Task: estimate the WC result for Heusler TiCo₂Al.
Answer: density of electronic states g(E) within roughly 0.2 eV on either side of the Fermi level 0.468 states/eV per atom, mean carrier speed at the Fermi energy 2.916 10⁵ m/s, degree of spin polarisation around EF 63.30 % and highest spin moment of any atom 0.580 μ_B
Experimentally, it has an ordered moment of 0.35 μB (for Co).

Task: estimate the DFT (PBEsol) result for CaV₂O₆ [C2/m] ((001) in-plane biaxial strain of +1.2%).
Answer: V/N 14.8 Å³/atom

Task: estimate the DFT (r2SCAN) result for Ti3NbC2N2 [R-3m] (on the lattice of Zr3NbC2N2).
Answer: theoretical band gap 0.00 eV

Task: estimate the r2SCAN+rVV10 result for Ca₂ReO₄ [I4/mmm].
Answer: density of electronic states g(E) within roughly 0.2 eV on either side of the Fermi level 0.262 states/eV per atom

Task: estimate the EV93 result for Gd₂Pd₆In [P3̄m1].
Answer: net magnetization 1.58 μB/atom

Task: estimate the DFT (r2SCAN) result for LiHg₂InS₄ [Pmn2₁].
Answer: reciprocal of the direction-averaged inverse hole effective mass 0.466 mₑ

Q: What does hybrid DFT (HSE06) give for LiSeO₂F [P2₁/m]?
A: The theoretical direct gap Eg,dir is 5.096 eV and the reciprocal of the direction-averaged inverse hole effective mass is 3.076 mₑ.

Q: What does PET-OMat-S+D3(BJ) (machine-learned potential) give for C₁₀H₁₄O₄Pt [P1̄]?
A: The V/N is 9.3 Å³/atom.
As measured, it has a volume of 9.54 Å³/atom (200 K, diffraction).

Q: What does hybrid DFT (HSE06) give for TaNbIr [Fmmm]?
A: The formation energy is -0.52 eV atom⁻¹.

Q: What does hybrid DFT (HSE06) give for LaCuPb [P63mc] (+1.5% biaxial strain in the (10-10) plane, other dimensions held)?
A: The density of electronic states g(E) within roughly 0.2 eV on either side of the Fermi level is 0.144 states/eV per atom, the energy difference ΔE with respect to the unstrained lattice is 4.919 meV atom⁻¹ and the direction-averaged in-plane stress σip (positive for tension) is 1.984 GPa.

Q: What does PET-OMat-S (machine-learned potential) give for MgPb₂ZnS₄ [I4̄] (remark: doubtful: it relaxed to a cell whose proportions differ from the given one's by over 8%)?
A: The c11 is 58.12 GPa, the c12 is 43.80 GPa, the c13 is 41.19 GPa, the c33 is 43.57 GPa and the c44 is 1.81 GPa.

Task: estimate the GW (G₀W₀@r2SCAN) result for Sr₂CuO₂I [R3̄m] ((0001) in-plane biaxial strain of -0.8%).
Answer: theoretical band gap 3.78 eV

Q: What does DFT (PBEsol) give for MgLu₂SiSe₆ [R3̄] (remark: doubtful)?
A: The electron effective mass m* is 0.18 mₑ.

Q: What does PET-OMat-S (machine-learned potential) give for Cs4Hg4Tl4BiSb3 [R3m]?
A: The V/N is 42.7 Å³/atom.

Q: What does DFT (r2SCAN) give for AuCuBr₆ [R3̄]?
A: The V/N is 26.9 Å³/atom.

Q: What does DFT (r2SCAN) give for La₂PdAl [P4/mmm] (remark: doubtful: it relaxed to a cell whose proportions differ from the given one's by over 8%)?
A: The wavenumber of the lowest-lying optical phonon at the Brillouin zone centre (negative if imaginary) is -47.16 1/cm.

Q: What does PET-OMAD-S (machine-learned potential) give for NbWAl₆ [Cmmm]?
A: The formation energy is -0.28 eV atom⁻¹.

Q: What does SevenNet-0 (machine-learned potential) give for U₂NBiSe₂ [P4̄m2]?
A: The V/N is 22.0 Å³/atom.

Q: What does LAK give for GaAl4BAs6 [P3m1]?
A: The theoretical direct gap Eg,dir is 0.598 eV.

Task: estimate the DFT (PBEsol) result for Cs₂H₂Te [C2/c] ((010) in-plane biaxial strain of +2%).
Answer: V/N 34.1 Å³/atom

Task: estimate the DFT (r2SCAN) result for Zr₂TiMoSi₄ [Pm].
Answer: density of electronic states g(E) within roughly 0.2 eV on either side of the Fermi level 0.495 states/eV per atom

Task: estimate the DFT (LDA) result for In₂S₂Se [R3̄m].
Answer: theoretical direct gap Eg,dir 0.585 eV

Task: estimate the DFT (r2SCAN) result for Ru₂CoAgAl₆ [Amm2] (P = 15 GPa).
Answer: V/N 12.7 Å³/atom

Q: What does OFR2 give for CaCu₄Sb₂ [P4₂/mnm]?
A: The density of electronic states g(E) within roughly 0.4 eV on either side of the Fermi level is 0.271 states/eV per atom.

Task: estimate the DFT (r2SCAN) result for Ni₂In [Cmcm] (uniaxial [100] strain of +1.5%).
Answer: V/N 13.6 Å³/atom
When unstrained Ni2In (P63/mmc) is measured, the volume is 12.97 Å³/atom (diffraction).

Task: estimate the HSE12s result for Mg4Au3Sb [I4/mmm].
Answer: V/N 19.2 Å³/atom

Task: estimate the PET-OMat-S (machine-learned potential) result for Y₂Mn₃CoPb₄ [P4̄m2] (remark: not the ground state; without LO-TO splitting).
Answer: ω_max(Γ) 202 1/cm

Task: estimate the MACE-MPA-0 (machine-learned potential) result for γ-TiAl [P4/mmm] (under uniaxial strain of +1% in the [001] direction, other dimensions fixed).
Answer: energy difference ΔE with respect to the unstrained lattice 0.850 meV atom⁻¹ and σ (uniaxial, tension positive) 1.673 GPa

Q: What does DFT (r2SCAN) give for Hf₃VS₄Se₄ [P3̄m1]?
A: The density of electronic states g(E) within roughly 0.4 eV on either side of the Fermi level is 0.200 states/eV per atom, the degree of spin polarisation around EF is 71.23 % and the highest spin moment of any atom is 1.406 μ_B.

Task: estimate the CHGNet 0.3.0 (machine-learned potential) result for keatite (SiO₂) [P4₃2₁2] (uniaxial [001] strain of -0.75%).
Answer: V/N 14.7 Å³/atom
Experimentally, unstrained SiO2 (P41212) has a volume of 13.34 Å³/atom (diffraction).

Q: What does r2SCAN+SOC give for blue gold (AuIn₂) (+3.6% [001]/[110] shear strain) (remark: doubtful)?
A: The energy difference ΔE with respect to the unstrained lattice is 1.697 meV atom⁻¹.

Q: What does DFT (PBEsol) give for Li₂TaO₃ [C2/c]?
A: The density of electronic states g(E) within roughly 0.4 eV on either side of the Fermi level is 0.310 states/eV per atom and the energy relative to the ordered C2/m structure is 16.18 meV atom⁻¹.